DFT results

Within MACE-MPA-0 (machine-learned potential), Pd3Pt2NiGe3 (Pm) is found to have a volume per atom of 15.0 Å³/atom. Within PET-OMAD-S (machine-learned potential), ordered Sb0.5P0.5AsGa (Cm) is found to have a volume per atom of 23.7 Å³/atom. Within r2SCAN+rVV10, SnZnSSe (Pmc21) is found to have a volume per atom of 27.0 Å³/atom. Within MACE-MPA-0 (machine-learned potential), LaAg3Si2 (P6/mmm) is found to have a volume per atom of 20.1 Å³/atom. Within DFT (PBEsol), In3Ag5O4 (Pm) (at 4 GPa) is found to have a volume per atom of 15.7 Å³/atom. Cd2GeZnSe4 (Amm2) (at 6 GPa) was studied in DFT-LDA, where its volume per atom equals 19.7 Å³/atom. Within DFT (PBE), Pd3Co3GeSi2 (P-6) is found to have a volume per atom of 13.1 Å³/atom. Within GFN1-xTB (tight binding), WZ AlAs (+1% biaxial strain in the (0001) plane) is found to have a volume per atom of 22.0 Å³/atom. Measurements on unstrained AlAs (F-43m) find a volume of 22.67 Å³/atom (diffraction).